First-principles data

PBE+D3(BJ) gives a sheet of α-TiCl3 [R-3] (2 layers) a work function φ of 5.22 eV.

DFT-PBEsol gives the ordered Hf$_{0.25}$Ti$_{0.75}$(110) surface [P4/mmm] (d$_{slab}$ = 10.6 Å) a work function φ of 4.07 eV.

DFT-r2SCAN predicts that the AlAg$_4$(10$\bar{1}$1) surface [R$\bar{3}$m] (d$_{slab}$ = 7.5 Å) has a work function φ of 4.20 eV.

PBE+D4 predicts that the (110) surface of β-SrSi2 [I41/amd] (4.7 Å film) has a work function φ of 2.94 eV.

DFT-PBE predicts that the Tl$_2$Au(101) surface [I4/mcm] (d$_{slab}$ = 11.1 Å) has a work function φ of 3.55 eV.

DFT-PBE gives the Al$_2$GaSb$_3$(11$\bar{2}$0) surface [P3m1] (d$_{slab}$ = 6.5 Å) (remark: doubtful) a work function φ of 4.79 eV.

WC gives the (001) surface of rock-salt TiC [Fm-3m] (8.6 Å film) a work function φ of 4.47 eV. In the lab, it shows a work function of 3.8 eV ((001) face, experiment quoted from Oshima et al.).

DFT (LDA) predicts that a neutral Sb-on-Te antisite (3-fold site) in a sheet of AsSbSTe2 (under +1.6% of biaxial strain in its plane, 35-atom cell) (remark: doubtful) has a work function φ of 5.92 eV.

revPBE gives the Ni$_4$WTi(100) surface [C2/m] (d$_{slab}$ = 7.7 Å) a work function φ of 4.38 eV.

DFT-PBEsol predicts that the CuCo(11$\bar{2}$0) surface [P$\bar{6}$m2] (d$_{slab}$ = 4.9 Å) has a work function φ of 4.53 eV.

DFT (LDA) gives the (010) surface of CaBi2 [Cmcm] (8.4 Å film) a work function φ of 3.57 eV.

DFT-PBEsol gives the (100) surface of TiNiSi2 [Pmn21] (5.7 Å film) a work function φ of 4.60 eV.

DFT-r2SCAN gives the (0001) surface of corundum-type Ti2O3 [R-3c] (4.7 Å film) a work function φ of 3.06 eV. In the lab, Ti2O3 (R-3c) shows a work function of 3.9 eV (single crystal, (10-12) face, UHV cleaved).

DFT-PBE gives the TiSiGe(001) surface [P2/c] (d$_{slab}$ = 9.0 Å) a work function φ of 4.53 eV.

DFT-PBE predicts that the (110) surface of Ru2HgSi [P4/mmm] (8.3 Å film) has a work function φ of 4.70 eV.

DFT-PBE gives the PbMg(100) surface [Pmma] (d$_{slab}$ = 16.0 Å) a work function φ of 3.77 eV.